Simulation summary

HSE06 gives AgHgTeCl (P4/nmm, tetragonal) a calculated E_g of 0.59 eV.
HSEsol gives CaCu2TeBr2 (P-3m1) a calculated E_g of 0.60 eV.
HSE06 predicts that Bi2CuS3Cl (Cm) has a calculated E_g of 1.22 eV.
r²SCAN gives Mg₂PtSi (Fm3̄m, cubic) a calculated E_g of 0.00 eV.
HSE06 gives RbAuTe2 (P4/mbm) a calculated E_g of 1.28 eV.
HSE06 gives PtO₂ (Fd3̄m, cubic) a calculated E_g of 3.57 eV. Experiment gives PtO2 (P-3m1) a band gap of 1.3 eV (film, optical).
HSE06 gives RbTlBr3 (P21/m) a calculated E_g of 2.87 eV.
r2SCAN+rVV10 gives Cs₂NaCmBr₆ (Fm3̄m, cubic) a calculated E_g of 3.67 eV.
r2SCAN+U gives CsCrSnCl6 (F-43m) a calculated E_g of 1.70 eV.
PBE predicts that Nd₄O₅Te (I4̄, tetragonal) (remark: 4f levels left out) has a calculated E_g of 1.90 eV.
r2SCAN+U gives BaNiO₂ (Cmcm, orthorhombic) a calculated E_g of 1.72 eV.
r²SCAN gives NaCr2O5 (C2/c) a calculated E_g of 0.00 eV.
PBE gives Ta₂Si₄C₇ (P3̄m1, trigonal) a calculated E_g of 0.00 eV.
HSE06 gives Rb₂AgVCl₆ (C2/m, monoclinic) a calculated E_g of 2.57 eV.
HSE06 gives Ca2Zr5O12 (P-1) a calculated E_g of 5.56 eV.
HSE06 gives LiCaSb (F4̄3m, cubic) a calculated E_g of 2.12 eV.